Simulation summary

fcc Co was studied in PBE, where its density of states within about 0.2 eV of the Fermi level equals 1.181 states/eV per atom, its mean Fermi velocity equals 3.718 10⁵ m/s, its spin polarisation near the Fermi level equals -73.50 %, its shear modulus (Hill average) equals 101.5 GPa, its Young's modulus (Hill average) equals 261.8 GPa and its elastic constant C11 equals 288.2 GPa. In experiments on it, the Young's modulus is 199.7 GPa (β (fcc), 298 K) and the C11 is 225 GPa (298 K). In experiments on Co (P63/mmc), the shear modulus is 80 GPa (298 K).
KRbAu₂ (space group Fm3̄m) was studied in PBE, where its bulk modulus equals 13 GPa.
Within revTPSS, FePO₄-II is found to have a density of states within about 0.4 eV of the Fermi level of 0.147 states/eV per atom, a spin polarisation near the Fermi level of -41.95 % and a largest spin moment on one atom of 4.078 μB. Measurements on FePO4 (Pnma) find an ordered moment of 4.15 μB (for Fe, at 2 K, by neutron diffraction, on a powder).
Within PET-OMAD-S (machine-learned potential), In₃AlN₂Sb₂ (space group Pmm2) is found to have a volume of 21.9 Å³ per atom.
Ga₂AlP₂As (space group P3m1) was studied in PET-MAD-S 1.6 (machine-learned potential), where its energy of formation equals -0.56 eV per atom.
Ag₆SiCrO₈ (space group R3) was studied in PBEsol (remark: doubtful: it includes the strain energy of another functional's geometry), where its energy of formation equals -0.94 eV per atom.
LaMnSbO6 (space group P-31c) was studied in PBE+U, where its lattice constant a equals 5.193 Å and its lattice constant c equals 10.48 Å.
YLuO₃ (space group R3̄c) was studied in revPBE (remark: doubtful: it includes the strain energy of another functional's geometry), where its energy of formation equals -3.37 eV per atom.
Within PBEsol, 8H-ZnS is found to have a calculated smallest direct gap of 2.103 eV. Experimentally, it has a band gap of 3.83 eV (8H).
Within PBE, Ba₂ZrPbO₆ (space group P4/mmm) is found to have a volume of 15.7 Å³ per atom.
Within PBE, rock-salt AgCl (space group Fm3̄m) (ε_biax = -1.5% in the (110) plane) is found to have a volume of 21.8 Å³ per atom. In the lab, unstrained AgCl (Fm-3m) shows a volume of 21.33 Å³/atom (diffraction).
Within PET-OMAD-S (machine-learned potential), Al₃InP₄ (space group P4̄3m) is found to have a lowest optical phonon at the zone centre (negative if imaginary) of 82.86 cm⁻¹.